According to LDA+SOC, RhScLiAs [F-43m] has a calculated minimum vertical band gap of 0.419 eV.
According to r²SCAN+SOC, IrAuO₂ [P6₃/mmc] (fixed AuAlO₂ cell) has a calculated minimum vertical band gap of 1.485 eV.
At the GW (G₀W₀@PBE) level, Ba2TlO3Br [P4/nmm] shows a calculated minimum vertical band gap of 1.985 eV.
At the revPBE0 level, MoWO₆ [R3m] (under 6 GPa) shows a calculated minimum vertical band gap of 4.200 eV.
At the HSE06 level, trigonal silver fulminate (AgNCO) [R-3] shows a calculated minimum vertical band gap of 4.306 eV.
At the optB88-vdW level, Be₂RbF₅ [C2] (+3% shear deformation between [010] and [100]) shows a calculated minimum vertical band gap of 7.396 eV.
At the MN15 level, BiCa₂Br [R-3m] (uniaxial [0001] strain of +1%) shows a calculated minimum vertical band gap of 1.772 eV.
At the HSE06 level, Ga₄InPAs₄ [R3m] (+1.5% (0001) biaxial strain, out-of-plane dimension fixed) shows a calculated minimum vertical band gap of 0.764 eV, an energy relative to the unstrained structure of 5.579 meV per atom and a mean in-plane normal stress in the tension-positive convention of 2.450 GPa.
According to PBEsol, PbSr₃O₄ [Amm2] (biaxially strained by +3% in the (100) plane) has a calculated minimum vertical band gap of 1.881 eV.
According to r²SCAN0, BiLaNa₂TeS₃ [Pm] (uniaxial [001] strain of +0.5%) has a calculated minimum vertical band gap of 3.522 eV.
According to MVS, AgHS [Aem2] (biaxially strained by +0.75% in the (100) plane) has a calculated minimum vertical band gap of 3.027 eV.
At the DD-r²SCANH level, Ga₃InAu₄Hf₄ [P-43m] (under 4 GPa) shows a calculated minimum vertical band gap of 0.861 eV.
According to HSE06, ramsdellite-type TiO₂ (biaxially strained by +2.4% in the (100) plane) has a calculated minimum vertical band gap of 4.150 eV, an energy relative to the unstrained structure of 9.474 meV per atom and a mean in-plane normal stress in the tension-positive convention of 5.360 GPa. As measured, unstrained TiO2 (anatase, I41/amd) has a smallest direct gap of 3.98 eV (experiment quoted from earlier work).
At the HISS+SOC level, ZrS₂ [R-3m] shows a calculated minimum vertical band gap of 2.900 eV.
At the evGW0@r²SCAN level, monoclinic ZrO2 [P21/c] (-3.6% uniaxial strain along [010]) shows a calculated minimum vertical band gap of 5.873 eV. Measurements on unstrained ZrO2 (monoclinic, P21/c) find a smallest direct gap of 5.3 eV (electron energy loss spectroscopy).
At the GLLB-SC level, Kr [Pm-3n] (under 3 GPa) shows a calculated minimum vertical band gap of 11.37 eV. Experimentally, Kr (Fm-3m) at ambient pressure has a band gap of 11.6 eV (exciton series limit in absorption and reflection).
At the r²SCAN+rVV10 level, BiGa₂Co₄Nb₄Sb [I-4] shows a calculated minimum vertical band gap of 1.060 eV.
At the SCAN+rVV10 level, Zn₄CaS₄Se [R3m] shows a calculated minimum vertical band gap of 1.893 eV.
According to revM06, SiP [P-3m1] (biaxially strained by -1% in the (0001) plane) has a calculated minimum vertical band gap of 4.178 eV. Measurements on unstrained SiP (Cmc21) find a band gap of 1.71 eV.
According to HSE06, CdSnGeZnO₄ [Pm] has a calculated minimum vertical band gap of 2.109 eV.
At the vdW-DF2 level, pyrophanite (TiMnO₃) [R-3] shows a calculated minimum vertical band gap of 1.552 eV.
According to DD-r²SCANH, CuSc₃O₆ [P-1] has a calculated minimum vertical band gap of 2.521 eV.
According to HSE06, HgCdTe₂ [I-42d] has a calculated minimum vertical band gap of 0.695 eV.
At the ωB97X level, SrBa₃O₄ [Pm-3m] (+1.5% shear deformation between [110] and [001]) shows a calculated minimum vertical band gap of 8.380 eV.
At the HSE06 level, AlK₂O₂F [P-3m1] shows a calculated minimum vertical band gap of 6.245 eV, a G_VRH of 51.06 GPa, a Young's modulus E in the Hill approximation of 130.5 GPa, an elastic stiffness coefficient c11 of 160.1 GPa, an elastic stiffness coefficient c12 of 82.29 GPa and an elastic stiffness coefficient c13 of 41.56 GPa.
According to GW (G₀W₀@r²SCAN), Rb2LiAlCl6 [Fm-3m] has a calculated minimum vertical band gap of 7.132 eV.
At the DD-r²SCANH level, Ga₂ZnTe₄ [P-42m] shows a calculated minimum vertical band gap of 1.532 eV. As measured, Ga2ZnTe4 (defect chalcopyrite, I-4) has a band gap of 1.35 eV (298 K, structure uncertain).
At the r2SCAN level, ThSrCl₆ [R-3] (+2.25% shear deformation between [11-20] and [0001]) shows a calculated minimum vertical band gap of 5.193 eV.
According to TASK, SnCsF₂Br [Cm] (uniaxial [010] strain of +0.75%) has a calculated minimum vertical band gap of 4.214 eV.
At the DD-r²SCANH level, KLiZnO2 [P3m1] shows a calculated minimum vertical band gap of 4.727 eV.
According to DD-RSH-CAM, Ti₂ZrO₆ [Cm] (under 7.5 GPa) has a calculated minimum vertical band gap of 6.007 eV.
At the vdW-DF level, HfS₂ [R-3m] shows a calculated minimum vertical band gap of 2.057 eV.